AuIn3Sn [Cm, monoclinic]; PET-OMat-S (machine-learned potential) (remark: doubtful); lowest optical phonon frequency at Γ (imaginary shown as negative): 28.36 cm^-1
tetragonal barium titanium oxide [P4mm, tetragonal], biaxially strained by -0.75% in the (100) plane; PBEsol; lowest optical phonon frequency at Γ (imaginary shown as negative): -150.4 cm^-1; ⟨ε_∞⟩: 6.372; orientationally averaged refractive index in the long-wavelength limit: 2.524 [experiment: unstrained BaTiO3 (P4mm): electronic permittivity 5.8 (square of refractive index), refractive index 2.39 (single crystal, wavelength not explicitly stated)]
CGe2Si2Sn [P3m1, trigonal]; WC+SOC (remark: doubtful); electronic density of states near the Fermi level (within about 0.4 eV): 0.133 states/eV per atom
Ni3Si [Fm-3m]; PBE; E_f: -0.37 eV per atom [experiment: Ni3Si (Pm-3m): formation enthalpy -35.5 kcal/mol (298 K)]
Al2SeS [P-3m1]; r²SCAN+D3(BJ); atomic volume: 23.3 Å³/atom
portlandite (CaH2O2); PBE+D3(BJ) (remark: without LO-TO splitting); highest Γ-point phonon frequency: 3720 cm^-1 [experiment: highest zone-centre phonon 3620 cm⁻¹ (Raman spectroscopy)]
CsCl-type caesium iodide; PBE; ε_s: 9.2 [experiment: static permittivity 6.46 (CsCl structure, 200 K)]
beta-copper monoselenide; PBEsol+D3(BJ) (remark: doubtful: it includes the strain energy of another functional's geometry); E_f: -0.03 eV per atom [experiment: formation enthalpy -36.8 kJ/mol (β, 298 K)]
B2CoNi [Pmn21, orthorhombic]; PBE; electronic density of states near the Fermi level (within about 0.2 eV): 0.458 states/eV per atom
AsGa8P7 [F-43m, cubic], biaxially strained by +2.25% in the (111) plane; PBE (remark: doubtful); average in-plane stress (σ_xx + σ_yy)/2 (tensile > 0): 3.731 GPa
CdLa2Pd2 [P4/mbm, tetragonal]; PBEsol; atomic volume: 23.7 Å³/atom
C5CrTa4 [R-3m, rhombohedral]; SevenNet-l3i5 (machine-learned potential); C44: 171.3 GPa
AuCdGe8 [Cmmm, orthorhombic]; PBEsol; atomic volume: 20.5 Å³/atom
Al3NbRhRu4Ti [Amm2, orthorhombic]; PBEsol; electronic density of states near the Fermi level (within about 0.2 eV): 0.400 states/eV per atom
C5Ge7 [R3, rhombohedral]; r2SCAN; effective mass of electrons: 0.33 m_e
Al2Bi3Ga2Sb [Pm, monoclinic]; PBEsol; calculated energy gap: 0.00 eV
BiNbO6Pb2 [Pmm2, orthorhombic], pressure: 4 GPa; rev-vdW-DF2; atomic volume: 15.9 Å³/atom
Cl6Cs2InLi [Fm-3m, cubic]; HSE06@PBE; calculated E_g^dir: 4.090 eV
Co3LaMn2 [P6/mmm, hexagonal]; MACE-MPA-0 (machine-learned potential); atomic volume: 15.2 Å³/atom
In4S3Te3 [C2/m, monoclinic]; optB88-vdW; calculated energy gap: 0.00 eV
PtSi [P63mc]; PET-MAD-S 1.6 (machine-learned potential) (remark: doubtful: it relaxed to a cell whose proportions differ from the given one's by over 8%); atomic volume: 19.6 Å³/atom [experiment: PtSi (Pnma): volume 14.79 Å³/atom (diffraction)]
GeO4Sn [Cmmm, orthorhombic], [100] axis strained uniaxially by +1.6%; PBE; lowest optical phonon frequency at Γ (imaginary shown as negative): 125.8 cm^-1
CoFeNiPt [Pmmm, orthorhombic], [010] axis strained uniaxially by -2%; PBE (remark: doubtful); mean magnitude of the group velocity on the Fermi surface: 3.512 10⁵ m/s
tin monophosphide (SnP) [P63/mmc, hexagonal], starting from the NiAs-type structure; r2SCAN; calculated energy gap: 0.00 eV
Al6Cr3Ga3Si [P63/mmc, hexagonal]; PBE; highest spin moment of any atom: 0.010 Bohr magnetons
Hf2TiN3 [C2/m], -1% uniaxial strain along [001]; PBEsol; a: 13.62 angstrom; unit-cell parameter b: 3.141 angstrom; lattice constant c: 6.165 angstrom; mass per unit volume: 11.56 g/cm^3; mean distance to the closest neighbouring atom: 2.166 angstrom; minimum distance from Ti to its nearest neighbors: 2.127 angstrom
cubic perovskite SrNbO3 [Pm-3m]; r2SCAN (remark: doubtful); electronic density of states near the Fermi level (within about 0.2 eV): 0.248 states/eV per atom
Co4NiRh2 [Imm2, orthorhombic]; PBE; a: 2.594 angstrom; unit-cell parameter b: 3.590 angstrom; lattice constant c: 18.01 angstrom; mass per unit volume: 9.908 g/cm^3; mean distance to the closest neighbouring atom: 2.467 angstrom; minimum distance from Ni to its nearest neighbors: 2.446 angstrom
Ag3Se2 [P-421m, tetragonal]; r2SCAN; electronic density of states near the Fermi level (within about 0.2 eV): 0.874 states/eV per atom
BST 50/50 (BaSrTi2O6) [Imm2, orthorhombic], biaxially strained by +1.2% in the (010) plane; PBE; effective mass of electrons: 0.82 m_e
collapsed tetragonal calcium iron arsenide [I4/mmm, tetragonal]; SevenNet-0 (machine-learned potential); atomic volume: 16.7 Å³/atom
O6SnSr2Ti [P4/mmm, tetragonal], initially P4mm; r²SCAN+rVV10; calculated E_g^dir: 2.778 eV